DFT results

[PBE+D3(BJ)] monoclinic InSe (C2/m), sheet, 4 layers: electron affinity = 4.18 eV [expt.: InSe (layered, R3m): electron affinity = 4.45 eV (few layers)]
[DFT-r2SCAN] In3PAsSb (No. 44), (010) surface plane, 8.9 Å thin film: electron affinity = 4.00 eV